We ran HSE06 on trigonal Zr2Ni12Si7 [P-3] and found that its density of states within about 0.4 eV of the Fermi level is 0.360 states/eV per atom.
When tetragonal Sr2PtAuIn12 [I4/mmm] is calculated with AM05, the density of states within about 0.4 eV of the Fermi level is 0.319 states/eV per atom.
When monoclinic ordered Ta0.5Nb0.5C [Pm] is calculated with optB88-vdW, the density of states within about 0.4 eV of the Fermi level is 0.343 states/eV per atom.
When orthorhombic LaNi3PtIn6 [Amm2] is calculated with AM05, the density of states within about 0.4 eV of the Fermi level is 0.462 states/eV per atom.
We ran optB88-vdW on ferberite (iron tungstate) ((001) plane strained biaxially by +1.5%) and found that its density of states within about 0.4 eV of the Fermi level is 0.499 states/eV per atom, its spin polarisation near the Fermi level is -99.78 %, its largest spin moment on one atom is 3.572 μB, its energy relative to the unstrained cell is 3.907 meV/atom and its mean in-plane stress, positive in tension is 3.688 GPa. In experiments on FeWO4 (P2/c), the ordered moment is 4.75 μB (for Fe, at 30 K, by neutron diffraction, on a powder).
When tetragonal Fe2Co9Cu [P4/mmm] is calculated with LDA, the density of states within about 0.4 eV of the Fermi level is 1.399 states/eV per atom, the spin polarisation near the Fermi level is -31.69 % and the largest spin moment on one atom is 2.312 μB.
When tetragonal Ni2MnFe [P4/mmm] is calculated with HSE12, the density of states within about 0.4 eV of the Fermi level is 0.288 states/eV per atom, the spin polarisation near the Fermi level is -33.49 % and the largest spin moment on one atom is 3.815 μB.
We ran PBEsol+U on cubic ZnCuAl4O8 [F-43m] (P = 8 GPa) and found that its density of states within about 0.4 eV of the Fermi level is 0.206 states/eV per atom, its spin polarisation near the Fermi level is -95.83 % and its largest spin moment on one atom is 0.554 μB.
When orthorhombic MnGa2SbO8 [Cmmm] is calculated with GGA-PBEsol, the density of states within about 0.4 eV of the Fermi level is 0.261 states/eV per atom, the spin polarisation near the Fermi level is 72.79 %, the shear modulus (Hill average) is 94.79 GPa, the Young's modulus (Hill average) is 246.2 GPa, the largest spin moment on one atom is 1.966 μB and the Poisson's ratio (Hill average) is 0.298.
We ran r²SCAN on tetragonal LiMgPdSn [P4/nmm] and found that its density of states within about 0.4 eV of the Fermi level is 0.279 states/eV per atom and its energy relative to the F-43m order is 68.61 meV/atom.
We ran vdW-DF3-opt1 on NiCu10Al3 [P3m1] (at 8 GPa) (remark: doubtful) and found that its density of states within about 0.4 eV of the Fermi level is 0.390 states/eV per atom.
We ran optPBE-vdW on trigonal Cu6Hf2TaAs6 [P-31m] ((11-20) plane strained biaxially by +1.5%) and found that its density of states within about 0.4 eV of the Fermi level is 0.389 states/eV per atom, its energy relative to the unstrained cell is 3.299 meV/atom and its mean in-plane stress, positive in tension is 2.151 GPa.
When TlInCuCl2Br2 [I4mm] is calculated with GGA-PBEsol, the density of states within about 0.4 eV of the Fermi level is 0.426 states/eV per atom and the energy relative to the Cmcm order is -0.693 meV/atom.
When tetragonal CrPd8 [I4/mmm] (ferromagnetic configuration) is calculated with PBEsol+SOC, the density of states within about 0.4 eV of the Fermi level is 1.357 states/eV per atom, the largest spin moment on one atom is 2.548 μB and the largest orbital moment on one atom, in size is 0.050 μB.
We ran optB88-vdW on trigonal PbGe14Si [P3m1] and found that its density of states within about 0.4 eV of the Fermi level is 0.115 states/eV per atom.
We ran GGA-PBEsol on Sc6AsP2Sb3 [C2/m] and found that its density of states within about 0.4 eV of the Fermi level is 0.276 states/eV per atom.
We ran r2SCAN+D3(BJ) on monoclinic ordered HfS1.5Te0.5 [C2/m] (ε_[010] = -2%, uniaxial) and found that its density of states within about 0.4 eV of the Fermi level is 0.133 states/eV per atom, its energy relative to the unstrained cell is 3.953 meV/atom and its uniaxial stress, positive in tension is -2.338 GPa.
We ran vdW-DF-C09 on monoclinic HfTaNb2S8 [C2/m] ((100) plane strained biaxially by +3%) and found that its density of states within about 0.4 eV of the Fermi level is 0.442 states/eV per atom.
We ran r²SCAN on Au12Sn3Sb [Fmm2] and found that its density of states within about 0.4 eV of the Fermi level is 0.256 states/eV per atom.
When orthorhombic ScRhSi [Pnma] is calculated with r2SCAN+SOC, the density of states within about 0.4 eV of the Fermi level is 0.419 states/eV per atom.
We ran optB88-vdW on trigonal Sr3NiBi2O9 [P-3m1] and found that its density of states within about 0.4 eV of the Fermi level is 0.225 states/eV per atom.
When orthorhombic VWO4 [Pmn2_1] is calculated with HSE06, the density of states within about 0.4 eV of the Fermi level is 0.091 states/eV per atom, the spin polarisation near the Fermi level is 5.69 % and the largest spin moment on one atom is 1.615 μB.
We ran GGA-PBEsol on Pb2Zn2SnSe5 [R3m] and found that its density of states within about 0.4 eV of the Fermi level is 0.139 states/eV per atom.
We ran HSE06 on monoclinic Pt8SbP2 [C2/m] and found that its density of states within about 0.4 eV of the Fermi level is 0.305 states/eV per atom.
We ran LDA on rhombohedral Cr5Al2CN2 [R-3m] (spin-unpolarized) and found that its density of states within about 0.4 eV of the Fermi level is 1.062 states/eV per atom.
We ran WC on orthorhombic MnFe8Ni3 [Pmmm] (P = 10 GPa) and found that its density of states within about 0.4 eV of the Fermi level is 1.124 states/eV per atom, its spin polarisation near the Fermi level is -30.49 % and its largest spin moment on one atom is 2.893 μB.
We ran r²SCAN on monoclinic WCr3P6Sb2 [Cm] (remark: doubtful: the average over energy may be far from the value at the Fermi level itself, and can even change the other way) and found that its density of states within about 0.4 eV of the Fermi level is 0.284 states/eV per atom.
We ran HISS on monoclinic Mg3LuTi2N3O3 [C2/m] and found that its density of states within about 0.4 eV of the Fermi level is 0.157 states/eV per atom.
We ran MS-PBEl on tetragonal Pd3NiAu2 [P4/mmm] (ferromagnetic configuration) and found that its density of states within about 0.4 eV of the Fermi level is 0.737 states/eV per atom, its spin polarisation near the Fermi level is -36.11 % and its largest spin moment on one atom is 1.087 μB.
When Al2Ni [Pnma] is calculated with GGA-PBEsol, the density of states within about 0.4 eV of the Fermi level is 0.259 states/eV per atom.
We ran mBEEF on MoVSi [Pnma] and found that its density of states within about 0.4 eV of the Fermi level is 0.635 states/eV per atom.
We ran r2SCAN+D3(BJ)+SOC on monoclinic C10H4Bi2S2 [P2_1/c] ((001) plane strained biaxially by +1%) and found that its density of states within about 0.4 eV of the Fermi level is 0.094 states/eV per atom.